SnO2 (space group P3221), on the lattice of TiO2
functional: PBE0
computed smallest direct gap: 4.370 eV
experimental value: unstrained SnO2 (P42/mnm): band gap 3.6 eV (300 K, optical)

Cd3HgS2Se2 (space group No. 25), (100)-plane biaxial strain: +1.5%
functional: B3LYP
computed smallest direct gap: 1.400 eV

SnC3O8 (space group No. 12)
functional: PBE0@PBE
computed smallest direct gap: 3.249 eV

ZrSnS2Se2 (space group No. 156)
functional: PBE0@PBE
computed smallest direct gap: 2.815 eV

anatase titanium dioxide, (110)-plane biaxial strain: +1%
functional: GGA-PBEsol
computed smallest direct gap: 2.385 eV
experimental value: unstrained TiO2 (anatase, I41/amd): smallest direct gap 3.98 eV (experiment quoted from earlier work)

sodium thioarsenate (space group No. 217), at the lattice parameters of Na3PS4
functional: GW (G0W0@PBE)
computed smallest direct gap: 3.031 eV

WMoO6 (space group No. 123)
functional: HSE
computed smallest direct gap: 1.175 eV

hafnium silicate (space group No. 216), (001)-plane biaxial strain: -0.75%
functional: GLLB-SC
computed smallest direct gap: 9.484 eV

griceite (lithium fluoride)
functional: GW (G0W0@PBE)
computed smallest direct gap: 13.58 eV
experimental value: band gap 13.6 eV (direct, at zone centre)

Ge3Si (space group No. 186)
functional: DFT-LDA
computed smallest direct gap: 0.164 eV

In4SSe5, sheet
functional: HSE06@PBE
computed smallest direct gap: 1.107 eV

Sr2Ca2As2O (space group Cmm2), -1% biaxial strain in the (100) plane
functional: PBE0@PBE
computed smallest direct gap: 2.821 eV

KMgYH6 (space group No. 156)
functional: vdW-DF-C09
computed smallest direct gap: 2.289 eV

CuAu-ordered Ga2PAs (space group No. 115), biaxially strained by +1% in the (001) plane, cell otherwise fixed
functional: GW (G0W0@PBE)
computed smallest direct gap: 1.114 eV
experimental value: GaP0.5As0.5 (alloy, F-43m): smallest direct gap 2.04 eV (polycrystal, 1e+17 carriers per cm³, 300 K, electroreflectance)

In2Ga3AlP6 (space group No. 8), -3% axial strain in the [010] direction
functional: GGA-PBEsol
computed smallest direct gap: 1.135 eV

InGa2AlP4 (space group No. 8)
functional: GW (G0W0@PBE)
computed smallest direct gap: 1.950 eV

gallium selenide, 2D slab, at the lattice parameters of GaTe
functional: GLLB-SC
computed smallest direct gap: 1.884 eV

TiSiC2 (space group No. 186)
functional: HSE
computed smallest direct gap: 1.648 eV

lead sulfide (space group No. 194)
functional: PBE0
computed smallest direct gap: 2.738 eV
experimental value: PbS (rocksalt, Fm-3m): smallest direct gap 0.41 eV (300 K, direct)

In2VPO8 (space group No. 38), (001)-plane biaxial strain: +3.6%
functional: HSEsol
computed smallest direct gap: 4.391 eV

ScInN2 (space group P4/mmm)
functional: GGA-PBEsol
computed smallest direct gap: 0.875 eV

epsilon-InSe (space group P-6m2)
functional: PBEsol+D3(BJ)
computed smallest direct gap: 0.353 eV
experimental value: band gap 1.31 eV (4 K, near-band-edge photoluminescence peak)

GaAlO3 (space group No. 161)
functional: HSE06@PBE
computed smallest direct gap: 5.763 eV
experimental value: GaAlO3 (alloy, R-3c): band gap 6.45 eV (film, XPS energy-loss onset)

HfZr2TiO8 (space group Cm)
functional: GLLB-SC
computed smallest direct gap: 5.301 eV